Calculated properties

Formula & Symmetry & Case & measured & Theory & Result \\
\hline
Mo$_{2}$W$_{2}$Se$_{3}$Te$_{5}$ & P3m1 & Cl$_{\mathrm{Te}}$ defect (site 4 of 5), 1 in every 15 substituted & - & rev-vdW-DF2 & cell parameter a 3.431 Å; lattice parameter c 27.25 Å; average distance from the dopant site to its 3 nearest neighbors 2.488 Å; relative change in mean atomic volume -1.358 % \\
Cu2O & Pn-3m & - & a = 4.26 Å (cubic) & LDA & cell parameter a 4.181 Å \\
Al$_{4}$P$_{3}$As & R3m & Te$_{\mathrm{P}}$ defect (site 4 of 6), 16.7% Te substitution & - & PBEsol & cell parameter a 3.922 Å; lattice parameter c 79.11 Å; average distance from the dopant site to its 4 nearest neighbors 2.692 Å; relative change in mean atomic volume 4.270 % \\
Al$_{6}$NbTi & C2/m & Ga$_{\mathrm{Al}}$ defect (next to 8 Al, 1 Nb and 3 Ti), 1 in every 18 substituted & - & r²SCAN & cell parameter a 9.399 Å; lattice constant b 3.820 Å; lattice parameter c 7.653 Å; average distance from the dopant site to its 12 nearest neighbors 2.815 Å; relative change in mean atomic volume -0.211 % \\
Nb$_{2}$AsP & Imm2 & subjected to +2% equibiaxial strain parallel to (001), a {001} plane of the underlying tetragonal lattice & - & PBE & cell parameter a 3.453 Å; lattice constant b 3.502 Å; lattice parameter c 11.39 Å \\
SnTiMg$_{2}$O$_{6}$ & R3 & - & - & PBEsol & cell parameter a 5.171 Å; lattice parameter c 13.96 Å \\
ZrHfO4 & I-4m2 & - & - & PBE & cell parameter a 4.026 Å; lattice parameter c 10.67 Å; density ρ 6.409 g/cm^3; average distance from each atom to its closest neighbor 2.078 Å; shortest interatomic contact 2.076 Å \\
Al5GaNP2As3 & Cm & Sn substituting for P (site 2 of 2), 1 in 6 & - & r²SCAN & cell parameter a 14.23 Å; lattice constant b 3.892 Å; lattice parameter c 9.161 Å; average distance from the dopant site to its 4 nearest neighbors 2.567 Å; relative change in mean atomic volume 2.331 % \\
AlGaSb$_{2}$ & P3m1 & - & - & PBE & cell parameter a 4.389 Å; lattice parameter c 7.222 Å; density ρ 4.690 g/cm^3; average distance from each atom to its closest neighbor 2.691 Å; shortest interatomic contact 2.690 Å \\
W$_{2}$S$_{3}$Se & P3m1 & - & - & PBE+D3(BJ) & cell parameter a 3.184 Å; lattice parameter c 12.30 Å; density ρ 8.348 g/cm^3; average distance from each atom to its closest neighbor 2.430 Å; average distance from W to its 6 nearest neighbors 2.440 Å \\
SnCuO$_{2}$ & P4mm & - & - & PBE+D3(BJ) & cell parameter a 3.847 Å; lattice parameter c 4.132 Å; density ρ 5.817 g/cm^3; average distance from each atom to its closest neighbor 2.032 Å; average interlayer spacing 4.132 Å \\
AlAg & P3m1 & - & - & PBEsol & cell parameter a 2.894 Å; lattice parameter c 18.01 Å \\
FeB-type lanthanum monosilicide & - & - & a = 8.38, b = 3.99, c = 6.02 Å (diffraction, on the paper's own axes), density = 5.43 g/cm³ (X-ray) & LDA & cell parameter a 8.304 Å; lattice constant b 3.929 Å; lattice parameter c 5.946 Å; density ρ 5.718 g/cm^3; average distance from each atom to its closest neighbor 2.781 Å; shortest interatomic contact 2.470 Å \\
Zr$_{4}$HfCN$_{4}$ & C2/m & - & - & LDA & cell parameter a 5.563 Å; lattice constant b 3.212 Å; lattice parameter c 13.25 Å \\
BiSbSeTe2 & Cm & - & - & PBE+D3(BJ) & cell parameter a 7.349 Å; lattice constant b 4.244 Å; lattice parameter c 10.11 Å; density ρ 7.218 g/cm^3; average distance from each atom to its closest neighbor 3.016 Å; average distance from Se to its 6 nearest neighbors 3.039 Å \\
Sn$_{2}$SiGe$_{3}$ & P3m1 & In$_{\mathrm{Sn}}$ defect (next to 3 Ge and 1 Si), 1 in every 8 substituted & - & r²SCAN & cell parameter a 4.184 Å; lattice parameter c 10.36 Å; average distance from the dopant site to its 4 nearest neighbors 2.587 Å; relative change in mean atomic volume -0.208 % \\
SiGe & Pmm2 & Bi substituting for Ge (next to 4 Si), 1 in 16 & - & PBE & cell parameter a 3.988 Å; lattice constant b 8.005 Å; lattice parameter c 5.662 Å; average distance from the dopant site to its 4 nearest neighbors 2.689 Å; relative change in mean atomic volume 2.301 % \\
As$_{2}$Si$_{3}$O$_{9}$ & P6$_{3}$/m & - & - & PBE+D3(BJ) & cell parameter a 6.832 Å; lattice parameter c 9.346 Å; density ρ 3.324 g/cm^3; average distance from each atom to its closest neighbor 1.660 Å; average interlayer spacing 4.673 Å \\
Ge$_{2}$SSe & Pmc2$_{1}$ & - & - & rev-vdW-DF2 & cell parameter a 3.786 Å; lattice constant b 4.352 Å; lattice parameter c 10.78 Å; density ρ 4.794 g/cm^3; average distance from each atom to its closest neighbor 2.487 Å; average interlayer spacing 5.388 Å \\
CdPt$_{5}$As & P4/mmm & - & - & PBE & cell parameter a 4.018 Å; lattice parameter c 7.284 Å \\
trichromium silicide & Pm$\bar{3}$n & Nb$_{\mathrm{Cr}}$ defect, 4.17% Nb substitution & - & PBEsol & cell parameter a 4.495 Å; average distance from the dopant site to its 14 nearest neighbors 2.652 Å; relative change in mean atomic volume 1.991 % \\
cesium nickel chloride & P6$_{3}$/mmc & - & a = 7.176, c = 5.917 Å (295 K, powder X-ray diffraction) & PBE & cell parameter a 7.363 Å; lattice parameter c 6.013 Å; density ρ 3.505 g/cm^3; average distance from each atom to its closest neighbor 2.673 Å; average distance from Ni to its 6 nearest neighbors 2.419 Å \\
AgYF$_{4}$ & R$\bar{3}$m & - & - & PBE & cell parameter a 3.969 Å; lattice parameter c 20.12 Å \\
YSi2TaO8 & I-4m2 & - & - & r²SCAN & cell parameter a 6.671 Å; lattice parameter c 5.949 Å \\